When MnP-type PtGe (space group Pnma) is calculated with PBEsol, the volume is 16.2 Å³/atom. Experimentally, it has a volume of 16.14 Å³/atom (diffraction).
We ran PBEsol on the (010) facet of NbWMo₂ (space group No. 65) (9.0 Å thick film) and found that its mean distance to the nearest neighbour is 2.684 Å, its distance between the film's outermost nuclei is 6.799 Å and its shortest distance between two atoms is 2.648 Å.
We ran MACE-MPA-0+D3(BJ) (machine-learned potential) on a substitutional Ge impurity at the Al site (site 4 of 4) in Al₄Se₃S (space group No. 156) (site fraction 1/16) and found that its substitution energy is 0.88 eV.
We ran MACE-MPA-0 (machine-learned potential) on the (001) facet of clinopyroxene MgGeO₃ (10.2 Å thick film) and found that its surface energy is 1.04 J/m2.
We ran HSE06 on the (110) facet of CrTaO₄ (space group No. 109) (9.3 Å thick film) and found that its calculated band gap is 3.59 eV. Experimentally, bulk CrTaO4 (alloy, P42/mnm) has a band gap of 2.82 eV (UV-vis diffuse reflectance).
We ran PET-OMat-S (machine-learned potential) on B1 NbC and found that its volume is 11.4 Å³/atom. In the lab, it shows a volume of 11.16 Å³/atom (diffraction).
We ran r²SCAN on Au₉HgSn₂ (space group No. 5) and found that its calculated band gap is 0.00 eV.
When In2H2Cl3F (space group Fmmm) is calculated with PBE, the density is 3.276 g/cm³, the mean distance to the nearest neighbour is 2.173 Å, the lattice constant a is 7.486 Å, the lattice constant b is 9.430 Å, the lattice constant c is 10.25 Å and the mean distance from F to its 2 nearest neighbours is 2.162 Å.
We ran PBE+D3(BJ) on Fe₂STe (space group No. 11) (remark: doubtful) and found that its mean spacing of the layers is 5.787 Å.
When a neutral F interstitial in SnSi4Ge5 (space group I-4m2) (30-atom cell, from the pure elements) is calculated with r²SCAN, the formation energy is -1.76 eV.
We ran LDA on wurtzite InN (-1.5% biaxial strain in the (0001) plane) and found that its calculated widest gap near the Fermi level is 0.211 eV and its calculated gap between filled and empty levels is 0.000 eV. Measurements on unstrained InN (P63mc) find a band gap of 0.7 eV (300 K, direct).
We ran LDA on a sheet of CdSn5O6 (space group Pmm2) (1 layer) and found that its calculated smallest direct gap is 1.415 eV.
When Al₂InGa₃As₂N₄ (space group No. 1) is calculated with PBE (remark: doubtful), the hole mass (harmonic mean over directions) is 0.289 m_e.
When the (010) facet of ZnBi (space group No. 61) (8.1 Å thick film) is calculated with WC (remark: doubtful: it includes the strain energy of another functional's geometry), the surface energy is 0.14 J/m2.
When the (112̄0) facet of h-MgO (10.5 Å thick film) is calculated with PBEsol, the ionization energy is 5.29 eV. In the lab, MgO (Fm-3m) shows an ionisation energy of 9.1 eV (UPS).
When the (0001) facet of phenacite-type Ge₃N₄ (4.6 Å thick film) is calculated with PBEsol, the electron affinity is 5.67 eV.
We ran LAK on InSc₂AlO₆ (space group No. 8) (remark: doubtful: it includes the strain energy of another functional's geometry) and found that its formation energy is -3.17 eV/atom.
We ran TPSS on a substitutional Ta impurity at the Ge site in GeSiO₄ (space group No. 65) (site fraction 1/4) and found that its net spin moment of the cell is 1 μB and its largest spin moment on one atom is 0.697 μB.
We ran r²SCAN on the (110) surface of PtNiAl2 (space group Pmmm) (6.4 Å film) (remark: doubtful: it includes the strain energy of another functional's geometry) and found that its surface energy is 1.45 J/m2.
We ran GLLB-SC on BiSbSe₃ (space group No. 160) (remark: doubtful: the gap is so narrow that the bands may be inverted) and found that its hole mass (harmonic mean over directions) is 0.111 m_e.
When a substitutional As impurity at the S site in a sheet of GeS (site fraction 1/16) is calculated with PBE, the lattice constant a is 3.720 Å, the lattice constant b is 4.239 Å, the height between the outermost atoms is 2.831 Å, the mean distance from the doped site to its 3 nearest neighbours is 2.618 Å and the change in area per atom is -2.684 %.
We ran PBEsol on Ta3Nb (space group Fm-3m) and found that its bulk modulus is 202 GPa.
When the (010) surface of AlH3 (space group Pnnm) (7.4 Å film) is calculated with HSE06@PBE, the calculated band gap is 4.07 eV. Measurements on bulk AlH3 (R-3c) find an optical gap of 3.72 eV (powder, UV-vis diffuse reflectance absorption edge).
We ran PBE on a (0001) film of WSi2 (about 9 Å thick, with Sn for the outermost Si) and found that its calculated band gap is 0.00 eV.
When CoCu (space group No. 10) is calculated with MEAM (force field), the lowest optical phonon at the zone centre (negative if imaginary) is 114.3 cm⁻¹.
We ran PBEsol on Cu₂ZrPd (space group No. 123) (remark: doubtful: the cell and its end members may not have kept one structure) and found that its energy of mixing from CuZr and CuPd in the Pm-3m structure is -18.46 meV/atom.
When a neutral Si vacancy defect (next to 1 Si and 3 Sn) in SnSi₃ (space group No. 187) (32 atoms/cell) is calculated with r²SCAN, the density of states within about 0.4 eV of the Fermi level is 0.172 states/eV per atom.
When a neutral W vacancy defect (next to 3 Se and 3 Te) in W₂SeTe₃ (space group No. 156) (24 atoms/cell) is calculated with LDA (remark: doubtful), the net spin moment of the cell is 0.266 μB and the largest spin moment on one atom is 0.024 μB.
When a N substitutional in a sheet of C (3.12% N substitution) is calculated with PBE (remark: doubtful: the moment doesn't fit the electron count, so bands are partly filled on this k-mesh), the calculated gap between filled and empty levels is 0.000 eV.
When Mg₃ZnO₄ (space group No. 166) is calculated with r2SCANh, the calculated widest gap near the Fermi level is 5.005 eV and the calculated gap between filled and empty levels is 5.005 eV.
When O substituting for N (site 1 of 2) in Ga3N2As (space group P3m1) (1 in 8) is calculated with PBEsol, the density of states within about 0.4 eV of the Fermi level is 0.174 states/eV per atom.
We ran WC on the (110) facet of chalcopyrite CdSnP₂ (8.3 Å thick film) and found that its calculated band gap is 0.90 eV. In the lab, bulk CdSnP2 (chalcopyrite, I-42d) shows a band gap of 1.17 eV (298 K, direct).